## orthorhombic Cr<sub>23</sub>B<sub>2</sub>C<sub>4</sub> (space group Imm2)
DFT (PBE) results
volume: 10.2 Å³ per atom

## MgZnAl4O8 (space group F-43m), +2.4% biaxial strain in the (001) plane
rigid-ion Morse (force field) results
volume: 9.5 Å³ per atom

## Cu<sub>2</sub>WS<sub>2</sub>Se<sub>2</sub>, atomically thin sheet, -0.8% in-plane biaxial strain
DFT (PBE) results
remark: doubtful
ionization potential: 5.52 eV

## cubic MnGa<sub>4</sub> (space group Im-3m), under uniaxial strain of -3% in the [110] direction
MS2 results
density of states within about 0.4 eV of the Fermi level: 0.247 states/eV per atom
largest spin moment on one atom: 1.301 μB
energy relative to the unstrained cell: 8.799 meV/atom
uniaxial stress, positive in tension: -5.499 GPa
experimental value: MnGa4 (Im-3m): ordered moment 0.8 μB (for Mn, at 1.5 K, by neutron powder diffraction, on a polycrystal)

## trigonal FeCoO<sub>2</sub> (space group P3m1), under uniaxial strain of -1.5% in the [0001] direction
vdW-DF-C09 results
density of states within about 0.4 eV of the Fermi level: 1.041 states/eV per atom
spin polarisation near the Fermi level: -63.99 %
largest spin moment on one atom: 3.612 μB

## Li2BiNbO6 (space group R-3)
DFT (PBEsol) results
hole mass (harmonic mean over directions): 2.170 m_e

## hexagonal Pb<sub>3</sub>Al (space group P-6m2), constrained to the In<sub>3</sub>Al lattice
DFT (PBE) results
mean distance to the nearest neighbour: 3.132 Å
mean distance from the Pb site to its 12 nearest neighbours: 3.307 Å

## NbMn2Al (space group Fm-3m), on the lattice of NbRu2Al
AM05 results
calculated band gap: 0.00 eV

## tetragonal ZnGeO<sub>2</sub> (space group P4/nmm)
rVV10 results
density: 4.582 g/cm³
mean distance to the nearest neighbour: 2.082 Å
lattice constant a: 3.878 Å
lattice constant c: 8.193 Å
mean distance from the Zn site to its 4 nearest neighbours: 2.012 Å

## rhombohedral ZnSiN<sub>2</sub> (zinc silicon nitride) (space group R3m)
HSE06 hybrid DFT results
calculated band gap: 1.98 eV

## rocksalt magnesia
B3LYP results
calculated smallest direct gap: 6.663 eV
experimental value: band gap 7.8 eV (magnesia)

## trigonal MgCdZnS<sub>3</sub> (space group P3m1)
PET-MAD-S 1.6 (machine-learned potential) results
lowest optical phonon at the zone centre (negative if imaginary): 76.72 cm⁻¹

## MnTiO3 (space group R3c), at 2 GPa
PBE+U results
net magnetic moment: 0.00 μB per atom

## rocksalt potassium fluoride, under uniaxial strain of -2% in the [001] direction
r2SCAN+D3(BJ)-ATM results
remark: without LO-TO splitting
highest zone-center phonon frequency: 235 cm⁻¹
experimental value: unstrained KF (Fm-3m): highest zone-centre phonon 185.8 cm⁻¹

## cubic LiPtCd<sub>2</sub> (space group Fm-3m)
r2SCAN meta-GGA results
calculated band gap: 0.00 eV

## orthorhombic SrMn<sub>2</sub>Nb<sub>2</sub>O<sub>9</sub> (space group Cmc2<sub>1</sub>)
PBE+U results
volume: 13.4 Å³ per atom